crystal & space group & system & method & remark & calculated band gap [eV] & measured \\
\hline
SnTaNbS4O2 & Cm & - & DFT (PBEsol) & - & 0.0 & - \\
BaCO3 & Imm2 & - & HSE06 hybrid DFT & - & 6.0 & - \\
monoclinic Cd$_{3}$PCl$_{3}$ & Pm & - & RS-DDH & - & 2.8 & Cd3PCl3 (phase not stated): optical gap = 2.7 eV (UV-visible absorption) \\
Li2Ga & Cmcm & - & HSE06 hybrid DFT & - & 0.0 & - \\
orthorhombic Al$_{4}$HfTiO$_{10}$ & Amm2 & - & PBE0-1/3 & - & 6.7 & - \\
orthorhombic Sc$_{4}$GaAs$_{5}$ & Imm2 & - & AM05 & - & 1.2 & - \\
cubic Mo$_{6}$CuAg & Pm$\bar{3}$ & - & HSE06 hybrid DFT & - & 0.0 & - \\
tetragonal Rb$_{4}$SSe & P4/mmm & +1% (001) biaxial strain & HSE03+SOC & - & 2.5 & - \\
hexagonal TiNb$_{2}$AlC$_{2}$ & P6$_{3}$/mmc & - & optPBE-vdW & - & 0.0 & - \\
cubic Mg$_{4}$SSe$_{3}$ & Pm$\bar{3}$m & P = 9 GPa & HSE06 hybrid DFT & - & 3.0 & - \\
rhombohedral TiMo$_{2}$Si$_{2}$C$_{5}$ & R3m & +2% (0001) biaxial strain & r2SCAN+SOC & - & 0.0 & - \\
monoclinic ScAlB$_{2}$N$_{4}$ & Pm & - & DFT (PBEsol) & - & 2.1 & - \\
InMoO4F & C2/m & -3% uniaxial strain along [001] & HSE06 hybrid DFT & - & 5.5 & - \\
triclinic Mg$_{2}$Zn$_{3}$CdS$_{2}$Se$_{4}$ & P1 & -4.5% (100) biaxial strain & PBEsol+U & - & 1.7 & - \\
orthorhombic CsRbLi$_{2}$Br$_{4}$ & Amm2 & - & DD-RSH-CAM & - & 7.6 & - \\
BeCdZn2Te4 & P-4m2 & - & rev-vdW-DF2 & - & 1.2 & - \\
La2NiCu & Amm2 & on the lattice of La2PdCu & HSE06 hybrid DFT & - & 0.0 & - \\
MgCrO4 & P21/c & on the lattice of MgMoO4 & BLYP+U & - & 3.0 & - \\
triclinic Na$_{2}$PtIBr$_{5}$ & P1 & - & HSE06+D3(BJ) & - & 2.3 & - \\
PbFCl-type BaFCl & - & sheared by +1.2% between the [001] and [110] axes & HLE16 & - & 6.9 & - \\
ordered Al$_{0.25}$In$_{0.25}$Ga$_{0.5}$OF & Amm2 & - & HISS+SOC & - & 5.3 & - \\
Sr4As2ClBr & P2/m & +2% biaxial strain in the (100) plane, other dimensions held & HSE06 hybrid DFT & - & 2.0 & - \\
tetragonal KInCl$_{4}$ & I$\bar{4}$ & - & HSE06 hybrid DFT & doubtful: it relaxed to a cell whose proportions differ from the given one's by over 8% & 5.4 & - \\
orthorhombic lanthanum scandate & Pnma & - & RS-DDH & - & 6.3 & band gap = 6.0 eV (onset of optical conductivity) \\
Ba3Sc2Cu2O5S2 & I4/mmm & -2.25% uniaxial strain along [001], other dimensions held & evGW@r2SCAN & - & 3.2 & unstrained Ba3Sc2Cu2O5S2 (I4/mmm): band gap = 3.24 eV (powder, diffuse reflectance) \\
hexagonal YMoB$_{4}$ & P6/mmm & - & r2SCAN meta-GGA & - & 0.0 & YMoB4 (Pbam): band gap = 0.28 eV (resistivity vs temperature) \\
orthorhombic Cd$_{2}$STe & Pmn2$_{1}$ & P = 1.5 GPa & DD-PBE0 & - & 1.3 & - \\
RaMgBiH & P3m1 & - & HSE06 hybrid DFT & - & 2.0 & - \\
3R-TaSe2 & R3m & at 4 GPa & HSE06+D3(BJ) & - & 0.0 & TaSe2 (R3m) at ambient pressure: band gap = 0 eV (a metal, no gap) \\
Ru5Al2 & R-3m & on the lattice of Fe5Al2 & DFT (PBEsol) & - & 0.0 & - \\
triclinic CsYIn$_{2}$I$_{4}$Br$_{2}$ & P1 & - & r2SCAN0 & - & 3.8 & - \\
rhombohedral Ba$_{2}$AgO$_{2}$F & R$\bar{3}$m & - & r2SCAN+rVV10 & - & 3.0 & - \\